LDA gives the (1 0 0) surface plane of Cd1 Hg2 Mg2 S5 (No. 119) (4.1 Å thick) (remark: doubtful: the cells may differ in a second way, such as a distortion that only some of them made, so their differences needn't come from the stated change) a VBM depth below vacuum of 5.8 eV.

PBEsol gives the (0 1 0) surface plane of Nb1 O5 V1 (No. 8) (9.2 Å thick) a VBM depth below vacuum of 6.7 eV.

r²SCAN predicts that the (11$\bar{2}$0) surface plane of Pb1 Se2 Sn1 (No. 166) (8.5 Å thick) has a VBM depth below vacuum of 4.7 eV.

PBEsol predicts that the (1 0 0) surface plane of BCT-ZnO (11.0 Å thick) has a VBM depth below vacuum of 5.7 eV. In experiments on ZnO (P63mc), the ionisation energy is 8 eV (approximate).

HSEsol gives the (1 1 0) surface plane of Te1 Zn1 (6.6 Å thick) a VBM depth below vacuum of 5.9 eV. As measured, the (110) surface of Te1 Zn1 (F-43m) has an ionisation energy of 5.76 eV ((110) face).

PBEsol predicts that the (1 1 0) surface plane of Ca1 Cl2 (No. 225) (11.7 Å thick) has a VBM depth below vacuum of 6.2 eV.

PBE gives the (11-20) surface of Cd2AsCl (P3m1) (8.9 Å film) a VBM depth below vacuum of 5.1 eV.

PBE gives the (11$\bar{2}$0) surface plane of Ge2 Si1 Sn1 (No. 160) (film thickness: 8.2 Å, termination: H) a VBM depth below vacuum of 4.6 eV.